Task: estimate the Stillinger-Weber (force field) result for CdHg$_{3}$Te$_{4}$ (P$\bar{4}$3m).
Answer: bulk elastic modulus 42 GPa

Q: What does SevenNet-l3i5 (machine-learned potential) give for Cs$_{3}$As (Fm$\bar{3}$m) (at 2 GPa)?
A: The bulk elastic modulus is 23 GPa.

Q: What does PET-OMat-S (machine-learned potential) give for Zr$_{2}$VRu$_{3}$Si$_{3}$ (Amm2)?
A: The bulk elastic modulus is 187 GPa.

Task: estimate the MACE-MPA-0 (machine-learned potential) result for ZnCdRh$_{4}$O$_{8}$ (F$\bar{4}$3m).
Answer: bulk elastic modulus 162 GPa

Task: estimate the SevenNet-0 (machine-learned potential) result for Al$_{4}$Ga$_{2}$PNAs$_{4}$ (C222).
Answer: bulk elastic modulus 74 GPa

In the lab, GaSb (F-43m) shows a bulk modulus of 56 GPa (polycrystal, 298 K).
Task: estimate the DFT-PBE result for wurtzite GaSb.
Answer: bulk elastic modulus 45 GPa

Q: What does DFT (LDA) give for Cu$_{2}$HgBr$_{4}$ (I$\bar{4}$2m)?
A: The bulk elastic modulus is 26 GPa.

Task: estimate the PET-OMAD-S (machine-learned potential) result for GaAlN$_{2}$ (R3m) (in the InAlN$_{2}$ lattice).
Answer: bulk elastic modulus 87 GPa

Task: estimate the MACE-MPA-0 (machine-learned potential) result for TiMoAl$_{4}$ (Amm2).
Answer: bulk elastic modulus 141 GPa

Q: What does PET-OMat-S (machine-learned potential) give for SrAl2 (Fd-3m) (on the lattice of BaAl2)?
A: The bulk elastic modulus is 31 GPa.

Q: What does MACE-MPA-0 (machine-learned potential) give for Ga$_{2}$Al$_{2}$AsSb$_{3}$ (P$\bar{4}$m2)?
A: The bulk elastic modulus is 54 GPa.

Task: estimate the DFT-PBE result for BiSb (P6$_{3}$/mmc).
Answer: bulk elastic modulus 48 GPa

Q: What does MACE-MPA-0 (machine-learned potential) give for H$_{2}$CdSnO$_{4}$ (Pm)?
A: The bulk elastic modulus is 96 GPa.

As measured, SrZrO3 (Pnma) has a bulk modulus of 157 GPa (powder, quoted from McKnight et al. and Knight and Bull).
Q: What does rev-vdW-DF2 give for cubic SrZrO$_{3}$ (Pm$\bar{3}$m)?
A: The bulk elastic modulus is 159 GPa.

Q: What does optB88-vdW give for ReSSe (R3m)?
A: The bulk elastic modulus is 44 GPa.

Experiment gives MgSe (Fm-3m) a bulk modulus of 62.8 GPa (powder, energy-dispersive X-ray diffraction under pressure).
Q: What does DFT-PBE give for B4 MgSe?
A: The bulk elastic modulus is 45 GPa.

Task: estimate the DFT-PBE result for Pb$_{2}$BiTaO$_{6}$ (R$\bar{3}$).
Answer: bulk elastic modulus 104 GPa

Task: estimate the DFT-PBEsol result for MgLiSn (F-43m).
Answer: bulk elastic modulus 37 GPa

Task: estimate the SevenNet-0 (machine-learned potential) result for Fe$_{2}$Co$_{3}$Ni$_{3}$ (P$\bar{4}$m2).
Answer: bulk elastic modulus 164 GPa

Q: What does DFT-r2SCAN give for K$_{3}$Ta$_{2}$NbO$_{9}$ (P4/mmm)?
A: The bulk elastic modulus is 205 GPa.

Q: What does DFT-PBEsol give for GaBP$_{2}$ (R3m) (in the AlBP$_{2}$ lattice)?
A: The bulk elastic modulus is 104 GPa.

Q: What does DFT-PBEsol give for In3P2As (P3m1)?
A: The bulk elastic modulus is 63 GPa.

Task: estimate the PET-OMAD-S (machine-learned potential) result for Li$_{3}$Pb (Fm$\bar{3}$m) (in the Li$_{3}$Ge lattice).
Answer: bulk elastic modulus 56 GPa

Task: estimate the PET-OMat-S (machine-learned potential) result for Sc2V2CoCu (P4/mmm).
Answer: bulk elastic modulus 105 GPa